## CaAg2S2 [P-3m1, trigonal]
HSE06 results
computed bandgap energy: 1.97 eV

## GeSi2 [P-3m1, trigonal], at 1.5 GPa
PBEsol results
computed lowest direct band-gap energy E_dir: 1.206 eV

## ordered IrIn0.5Ga0.5 [P4/mmm, tetragonal]
MS-PBEl results
cell volume per atom: 15.2 Å3/atom

## MgAg2GeS4 [P-42m, tetragonal]
PET-OMat-S (machine-learned potential) results
cell volume per atom: 22.9 Å3/atom

## Ta2Nb2CN [P3m1, trigonal], +2% biaxial strain in the (11-20) plane, other dimensions held
r²SCAN results
mean NN distance: 2.193 Å
minimum distance from C to its nearest neighbors: 2.197 Å
longest C bond length in the first coordination shell: 2.233 Å

## CsRb2Au3As2 [R-3m, rhombohedral]
r²SCAN results
ΔEf: -0.61 eV/atom

## YHfZr2 [Cmmm, orthorhombic]
PBEsol results
ΔEf: 0.13 eV/atom

## Cs3RbI4 [Cmmm]
PBEsol results
remark: without LO-TO splitting
highest optical phonon frequency at Γ: 71 cm⁻¹

## Sc2FeCuCo4C2 [I4/mmm, tetragonal]
HSE06 results
remark: doubtful: the cells may be in different spin or electronic states, so their differences needn't come from the stated change
cell volume per atom: 10.9 Å3/atom

## Sc2Ir3Ga [R-3m, rhombohedral]
PET-OMat-S (machine-learned potential) results
bulk modulus B: 181 GPa

## Cr3PdN [Pm-3m]
r²SCAN results
lattice constant a: 3.806 Å
mass density: 8.327 g cm⁻³
mean NN distance: 2.061 Å
mean Pd–neighbor distance (12 nearest neighbors): 2.691 Å
experimental value: a = 3.889 Å (experimental column of Table 9.1)

## K2Li4BiSb [Pmm2, orthorhombic], -0.75% uniaxial strain along [001]
M06-SX results
computed lowest direct band-gap energy E_dir: 1.047 eV

## SrPdSb [P-6m2, hexagonal]
rev-vdW-DF2 results
ΔEf: -0.86 eV/atom

## TaNiSi [F-43m], +2% biaxial strain in the (001) plane
r²SCAN results
N(E) within ~0.2 eV of EF: 0.705 states/eV per atom
⟨vF⟩: 3.895 10⁵ m/s
Drude ħω_p (rms average over x, y and z): 4.634 eV
ab-plane unscreened plasma frequency: 4.590 eV
Drude ħω_p (c-axis component): 4.723 eV
direction-averaged ρλ: 9.656 10⁻¹⁶ Ω m²

## B2 rhodium aluminide
optB88-vdW results
N(E) within ~0.2 eV of EF: 0.304 states/eV per atom
⟨vF⟩: 4.635 10⁵ m/s

## rutile-type zirconium(IV) oxide, at 2 GPa
r²SCAN results
lattice constant a: 4.851 Å
length of lattice vector c: 3.254 Å
mass density: 5.343 g cm⁻³
mean NN distance: 2.097 Å
minimum distance from O to its nearest neighbors: 2.097 Å
longest O bond length in the first coordination shell: 2.104 Å
experimental value: ZrO2 (α, P21/c) at ambient pressure: density 5.68 g/cm³

## KAgTl2O2 [Cm]
EV93 results
mean electronic dielectric constant ε∞: 7.126
n_avg (long-wavelength limit, mean over directions): 2.670

## NaPd3B [P6/mmm, hexagonal]
PBEsol results
N(E) within ~0.2 eV of EF: 0.230 states/eV per atom
elastic tensor component C11: 214.4 GPa
elastic tensor component C12: 100.8 GPa
elastic tensor component C13: 57.49 GPa
elastic tensor component C33: 303.5 GPa
elastic tensor component C44: -2.51 GPa

## MnAl [Cmcm]
PBEsol+SOC results
computed bandgap energy: 0.00 eV

## Ba2ScAsS3O3 [Fmm2, orthorhombic]
rVV10 results
computed bandgap energy: 1.08 eV

## SrMg2InSn [I4mm]
MS1 results
ΔEf: -0.43 eV/atom

## NbCo2Zn [Fm-3m, cubic], +1.2% biaxial strain in the (001) plane
PBEsol results
N(E) within ~0.2 eV of EF: 0.690 states/eV per atom
⟨vF⟩: 2.183 10⁵ m/s
spin polarization near EF: 45.25 %
largest single-site spin moment (m_max): 0.511 μB
strain energy per atom: 1.872 meV per atom
average in-plane normal stress (+ tensile, − compressive): 1.692 GPa

## Ra2YPO6 [Fm-3m]
PET-MAD-S 1.6 (machine-learned potential) results
VRH shear modulus G: 80.39 GPa
aggregate Young's modulus Y (VRH): 201.2 GPa
polycrystalline Poisson's ratio ν (Hill average): 0.251
longitudinal wave velocity of the polycrystalline aggregate: 5.442 km s⁻¹
polycrystalline transverse sound velocity: 3.137 km s⁻¹
Debye temperature from elastic constants: 434.7 K

## Sr2RuH6 [Fm-3m], +1% biaxial strain in the (001) plane
r²SCAN results
cell volume per atom: 12.3 Å3/atom
experimental value: unstrained Sr2RuH6 (Fm-3m): volume 12.19 Å³/atom (diffraction)